ScTi2Sb (Cmcm) | r²SCAN+rVV10 | average volume per atom 20 Å³ per atom
rhombohedral boron nitride | HSE06+D3 | average volume per atom 9 Å³ per atom; vs experimental value: BN (F-43m): volume = 5.91 Å³/atom (diffraction)
Mg2Si (magnesium silicide) (Pnma) | r2SCAN | average volume per atom 20 Å³ per atom; vs experimental value: Mg2Si (Fm-3m): volume = 21.22 Å³/atom (diffraction)
Ba2InN (Pm), ISPIN = 1 | r²SCAN+rVV10 | average volume per atom 30 Å³ per atom
BaPdAl (I41md) | r2SCAN | average volume per atom 28 Å³ per atom
1T-Nb2CS2 | r²SCAN+rVV10 | average volume per atom 16 Å³ per atom; vs experimental value: volume = 15.82 Å³/atom (diffraction)
ThSe (thorium monoselenide) (Fm-3m) | r2SCAN | average volume per atom 26 Å³ per atom; vs experimental value: volume = 25.19 Å³/atom (diffraction)
NH4Ge3O4(BO4) (P-1) | r2SCAN | average volume per atom 11 Å³ per atom